Benchmark for K2Na4Co2O5 (P42/mnm)

Volume
- calculated, r²SCAN+U: 15.69 Å³/atom
- calculated, r²SCAN+rVV10: 15.26 Å³/atom
- expt.: 15.95 Å³/atom (diffraction)